First-principles data

orthorhombic Na₃LiBrCl₃ (space group No. 46) by DFT (PBE) => volume 29.1 Å³ per atom
trigonal GeC₅ (space group No. 156) by r2SCAN meta-GGA => effective mass of electrons 0.44 m₀
orthorhombic platinum silicide (PtSi) (space group No. 59), fixed NiSi cell by DFT (PBEsol) => bulk modulus B 571 GPa
monoclinic arsenic telluride (As₂Te₃) (space group No. 12), under uniaxial strain of +0.8% in the [100] direction by PBEsol+D3 => volume 27.6 Å³ per atom; vs observed: unstrained As2Te3 (C2/m): volume 28.45 Å³/atom (diffraction)
monoclinic tricobalt tetraselenide (Co₃Se₄) (space group No. 12) by DFT (PBEsol) => total DOS at the Fermi energy 0.765 states/eV per atom, spin polarization P close to the Fermi level -16.56 %, largest single-site spin moment (m_max) 0.186 μB
hexagonal VWS₄ (space group No. 187) by DFT-LDA => calculated electronic band gap 0.00 eV
cubic cadmium selenide (CdSe) (space group No. 225), initial space group Pmmn by PBE+D3(BJ) => calculated electronic band gap 0.00 eV; vs observed: CdSe (phase not stated): band gap 1.73 eV (bulk macrocrystals)
tetragonal Pb₃GeSe₄ (space group No. 123) by GFN1-xTB (tight binding) => single-crystal elastic constant C44 13.49 GPa, isotropic Poisson ratio (VRH) 0.296, polycrystalline longitudinal sound velocity 3.644 km s⁻¹, v_t (polycrystal) 1.961 km s⁻¹, θ_D^el 225.2 K